| Formula | Symmetry | System | Functional | Remark | Result | expt. |
|---|---|---|---|---|---|---|
| C49 HfSi2 | Cmcm | (001) surface, 9.1 Å film | PW91 | - | density of states within about 0.2 eV of the Fermi level 0.354 states/eV per atom | - |
| monoclinic HfTeS2 | P2_1/m | Vac_Te^0, 32-atom cell, μ_i = μ_i(pure element) | r2SCAN+D3(BJ) | - | formation energy -0.24 eV | - |
| PbSeO3 | P21/m | sheet, 1 layer | r2SCAN+rVV10 | doubtful | hole mass (harmonic mean over directions) 2.051 m_e | - |
| monoclinic YScN2 | C2/m | Ti_Y, 25% Ti doping | DFT (PBEsol) | - | calculated gap between filled and empty levels 0.000 eV | - |
| tetragonal palladium(II) selenide | P4_2/m | - | r2SCAN+SOC | doubtful: the average over energy may be far from the value at the Fermi level itself, and can even change the other way | density of states within about 0.4 eV of the Fermi level 0.166 states/eV per atom | - |
| orthorhombic Cu3NbSe2S2 | Cmm2 | - | DFT (PBEsol) | - | lattice constant a 7.650 Å; lattice constant b 7.909 Å; lattice constant c 5.496 Å | - |
| triclinic Ta2W2Se7Te | P1 | - | PBE+D3(BJ) | - | density of states within about 0.4 eV of the Fermi level 0.504 states/eV per atom | - |
| trigonal MgZn3S2Se2 (11-20) | P3m1 | slab thickness = 10.0 Å | PBE0@PBE | - | calculated smallest direct gap 3.878 eV | - |
| SnGe7Si2 | R3m | - | DFT (PBE) | - | formation energy 0.06 eV/atom | - |
| 2H-LiNbS2 | P63/mmc | neutral Nb vacancy, 32-atom cell | DFT (PBEsol) | doubtful | net spin moment of the cell 0.068 μB; largest spin moment on one atom 0.012 μB | - |
| monoclinic W2MoSi3Ge3 | C2 | - | DFT (PBE) | - | formation energy -0.05 eV/atom | - |
| 4H-silicon carbide (10-10) | - | 8.0 Å thick hydrogen-passivated film | DFT (PBE) | - | distance between the film's outermost nuclei other than H 7.133 Å; shortest distance between two atoms other than H 1.887 Å | - |
| tetragonal WAlBi (100) | I4mm | slab thickness = 3.5 Å | PET-MAD-S 1.6 (machine-learned potential) | doubtful: the cells may differ in a second way, such as a distortion that only some of them made, so their differences needn't come from the stated change | surface energy 1.33 J/m2 | - |
| tetragonal SnSiGe2 | P-4m2 | - | r2SCAN meta-GGA | - | density 4.894 g/cm³; mean distance to the nearest neighbour 2.486 Å; mean distance from Si to its 4 nearest neighbours 2.445 Å; mean distance from Sn to its 4 nearest neighbours 2.609 Å | - |
| monoclinic In2Al2PAs3 (010) | Cm | slab thickness = 10.2 Å | DFT-LDA | - | ionization energy 5.35 eV | - |
| tetragonal In2AlAs3 (100) | I-4m2 | slab thickness = 4.2 Å | HSE06@PBE | - | ionization energy 5.56 eV | - |
| tetragonal erbium tantalate | I-4m2 | - | SevenNet-l3i5 (machine-learned potential) | - | volume 14.8 Å³/atom | ErTaO4 (P2/c): volume 12.17 Å³/atom (diffraction) |
| rhombohedral IGZO (11-20) | R3m | slab thickness = 8.3 Å | DFT (PBEsol) | - | calculated smallest direct gap 1.510 eV | bulk InGaZnO4 (R-3m): band gap 3.27 eV (powder, optical gap) |
| monoclinic GaNbS2Se2 | Pm | 2D form, layer count 1 | DFT-LDA | doubtful | ionization energy 5.61 eV | - |
| trigonal Ga3AsSb2 (11-20) | P3m1 | slab thickness = 4.3 Å | DFT (PBE) | - | electron affinity 3.87 eV | - |
| monoclinic SnGeSe2 | P2_1/m | - | rVV10 | - | formation energy -0.36 eV/atom | - |
| rhombohedral PtCoO2 (11-20) | R-3m | slab thickness = 7.0 Å | PBE+U | - | work function 4.32 eV | - |
| AlInN2 | Cm | - | HSE06 hybrid DFT | - | calculated band gap 2.68 eV | Al0.5In0.5N (alloy, wurtzite, P63mc): optical gap 2.56 eV (film, sputtered on sapphire, degenerate n-type 10^20-10^21 cm-3, Burstein-Moss shifted) |
| trigonal AlWCN | P3m1 | Vac_C^0, 36-atom supercell | DFT (PBE) | - | density of states within about 0.4 eV of the Fermi level 0.322 states/eV per atom | - |
| TaSiC2 | R3m | P substituting for C (next to 3 Si and 1 Ta), 1 in 14 | DFT (PBEsol) | - | density of states within about 0.4 eV of the Fermi level 0.320 states/eV per atom | - |
| 1T-hafnium diselenide | P-3m1 | 2D form, 3-layer-thick film | GLLB-SC | - | mean electron effective mass 0.37 m_e | - |
| orthorhombic Ni2GeSi | Pmc2_1 | - | DFT (PBE) | - | density of states within about 0.2 eV of the Fermi level 0.303 states/eV per atom | - |
| monoclinic TiPtSi2 | Pm | Pt_Ti^0 (site 2 of 4), 32-atom cell, μ_i = μ_i(pure element) | DFT (PBE) | doubtful: it includes the strain energy of another functional's geometry | formation energy -0.87 eV | - |
| fcc ruthenium metal (111) | - | slab thickness = 8.7 Å | r2SCAN meta-GGA | - | surface energy 2.59 J/m2 | - |
| rhombohedral BiSbSeTe2 | R3m | 2D form, 3-layer-thick film | PBE+D3(BJ) | doubtful: the gap is so narrow that the bands may be inverted | hole mass (harmonic mean over directions) 0.199 m_e | - |
| rhombohedral In2AlGaO6 | R3 | Pb_Al, on 1 of 4 sublattice sites | DFT (PBE) | doubtful | net spin moment of the cell 0.481 μB; largest spin moment on one atom 0.061 μB | - |
| tetragonal Pt5InSi | P4/mmm | Sb_Si, on 1 of 4 sublattice sites | PET-OMat-S (machine-learned potential) | - | substitution energy 1.77 eV | - |